When InB4N5 [Imm2] is calculated with SevenNet-0 (machine-learned potential), the enthalpy of formation is -0.6 eV/atom.
When LaNiBi [F-43m] is calculated with DFT (LDA), the enthalpy of formation is -0.7 eV/atom.
When Nb2CrMo3 [R-3m] is calculated with hybrid DFT (HSE06), the enthalpy of formation is 0.3 eV/atom.
We ran rev-vdW-DF2 on VSTe [R-3m] (remark: doubtful: it includes the strain energy of another functional's geometry) and found that its enthalpy of formation is -0.7 eV/atom.
We ran DFT-PBEsol on W2Mo2SSe7 [P3m1] (remark: doubtful: it includes the strain energy of another functional's geometry) and found that its enthalpy of formation is -0.6 eV/atom.
We ran DFT (LDA) on NaIO3 (sodium iodate) [Pmn21] (remark: doubtful: it includes the strain energy of another functional's geometry) and found that its enthalpy of formation is -1.0 eV/atom. As measured, NaIO3 (Pnma) has a formation enthalpy of -481.8 kJ/mol (298.15 K, National Bureau of Standards evaluation of thermochemical measurements).
When NaKH2 [R3m] is calculated with vdW-DF, the enthalpy of formation is -0.3 eV/atom.
When LiAlSe2 (lithium aluminum diselenide) [R-3m] is calculated with DFT (r2SCAN), the enthalpy of formation is -1.2 eV/atom.